First-principles data

hybrid DFT (HSE06) run on Ge1 Se1, free-standing 2D crystal finished: electron affinity = 3.3 eV
DFT (LDA) run on In2 S3 [#141], biaxial ε∥ = -1.5%, (001) plane finished: strain normal to the (001) plane = 2.019 %
DFT (PBE) run on TaSbO5 [Cmcm] (remark: doubtful) finished: hole mass (harmonic mean over directions) = 1.610 m_e
r2SCAN+rVV10 run on F3 Mg1 Na1 [#62] finished: volume = 11 Å³ per atom; vs measured: volume 11.18 Å³/atom (150 K, diffraction)
DFT (PBE) run on Ru1 Te2 [#205], +3% biaxial strain parallel to (001), zero out-of-plane strain finished: mean distance to the nearest neighbour = 2.702 Å, shortest distance from Ru to its first shell of neighbours = 2.702 Å, longest distance from Ru to its first shell of neighbours = 2.747 Å
GLLB-SC run on As2 O7 Zn2 [#12], under 3 GPa pressure finished: hole mass (harmonic mean over directions) = 1.907 m_e
SCAN run on Al1 B2 N2 P1 [#156] finished: volume = 10 Å³ per atom
r2SCAN+rVV10 run on Zr2TiN3 [P21/m] (remark: doubtful: it includes the strain energy of another functional's geometry) finished: formation energy = -2.0 eV per atom
DFT (r2SCAN) run on Ga-II [#220] finished: lattice constant a = 5.979 Å, density = 6.501 g/cm³, mean distance to the nearest neighbour = 2.796 Å; vs measured: Ga (face-centred orthorhombic, Cmce): density 5.91 g/cm³ (293 K)
DFT (PBE) run on CsLiS2 [P3m1] finished: calculated smallest direct gap = 1.255 eV
PET-OMAD-S (machine-learned potential) run on Al2 Ba1 Si2 [#62], biaxial ε∥ = -2.25%, (001) plane finished: energy relative to the unstrained cell = 7.871 meV/atom, mean in-plane stress, positive in tension = -2.551 GPa
PET-OMat-S (machine-learned potential) run on Ge1 Hf1 N8 Si4 [#6] (remark: without LO-TO splitting) finished: highest zone-center phonon = 1046 cm⁻¹
r2SCAN+D3(BJ) run on Al2 N1 P1 [#160], Pm ordered phase, 50% dissimilar pairs finished: volume = 15 Å³ per atom
DFT (PBEsol) run on K1 La1 O6 Ti2 [#38], uniaxial strain ε = +2% along [100] finished: volume = 12 Å³ per atom
DFT (PBEsol) run on Al5 C3 N1 [#194], uniaxial strain ε = +1% along [0001] finished: volume = 11 Å³ per atom; vs measured: unstrained Al5 C3 N1 (P63mc): volume 11.22 Å³/atom (diffraction)
PET-OMat-S (machine-learned potential) run on zinc-blende CdS [#216], biaxial ε∥ = -1%, (001) plane finished: volume = 26 Å³ per atom; vs measured: unstrained CdS (F-43m): volume 24.81 Å³/atom (diffraction)
PET-OMat-S+D3(BJ) (machine-learned potential) run on Ca1 O4 Rh2 [#227], +4.5% shear deformation between [001] and [110] finished: energy relative to the unstrained cell = 3.879 meV/atom, shear stress = 2.442 GPa
PET-MAD-S 1.6 (machine-learned potential) run on S2 Se2 Sn1 Zr1, free-standing 2D crystal, biaxial in-plane strain ε = +1% finished: energy relative to the unstrained cell = 2.092 meV/atom, mean in-plane stress, positive in tension = 0.803 N/m
rev-vdW-DF2 run on 1T-TiSe₂ finished: density of states within about 0.2 eV of the Fermi level = 0.313 states/eV per atom, mean Fermi velocity = 3.835 10⁵ m/s
MACE-MPA-0 (machine-learned potential) run on Mn2HgSn [Pmmm], +4.5% biaxial strain in the (100) plane finished: volume = 19 Å³ per atom
SevenNet-0 (machine-learned potential) run on ordered In₁.₅Al₀.₅O₃ [#155], R3 ordered phase, 38% dissimilar pairs finished: shear modulus (Hill average) = 61.46 GPa, Young's modulus (Hill average) = 163.6 GPa, highest zone-centre vibration of the computed cell = 597.5 cm⁻¹, energy relative to the R3 order with 50% unlike pairs = -1.272 meV/atom, Poisson's ratio (Hill average) = 0.331, longitudinal speed of sound in a polycrystal = 6.148 km/s
DFT (r2SCAN) run on Cu1 Na1 O2 [#36] finished: energy relative to the Cmcm structure = 54.94 meV/atom
DFT (r2SCAN) run on ordered Al₀.₅In₀.₅P₀.₅As₀.₅ [#160] finished: electron effective mass = 0.11 electron masses
rSCAN run on Al4P3As [Amm2] finished: calculated band gap = 1.7 eV
r2SCAN+SOC run on S10 Ta4 Ti1, free-standing 2D crystal finished: work function = 6.0 eV
DFT (PBEsol) run on Al4 O5 [#63], under 2.5 GPa pressure finished: calculated smallest direct gap = 1.044 eV
HSE06@PBE run on LiAuS2 [P1] finished: calculated band gap = 0.9 eV
LDA (VWN) run on Ag1 Ba3 N1 [#194] (remark: doubtful) finished: density of states within about 0.2 eV of the Fermi level = 0.780 states/eV per atom
PBEsol+D3(BJ) run on Al1 As3 Ga2 [#156], biaxial ε∥ = -1.2%, (0001) plane finished: electron effective mass = 0.06 electron masses
PBE+D3(BJ) run on CuIn [P4/mmm], started as Cmmm (remark: doubtful: it includes the strain energy of another functional's geometry) finished: formation energy = 0.2 eV per atom
MACE-MPA-0 (machine-learned potential) run on In1 Ti1 [#187] finished: formation energy = 0.0 eV per atom
SevenNet-l3i5+D3(BJ) (machine-learned potential) run on ordered CuIn₀.₅Al₀.₅O₂ [#44] finished: lowest optical phonon at the zone centre (negative if imaginary) = 42.00 cm⁻¹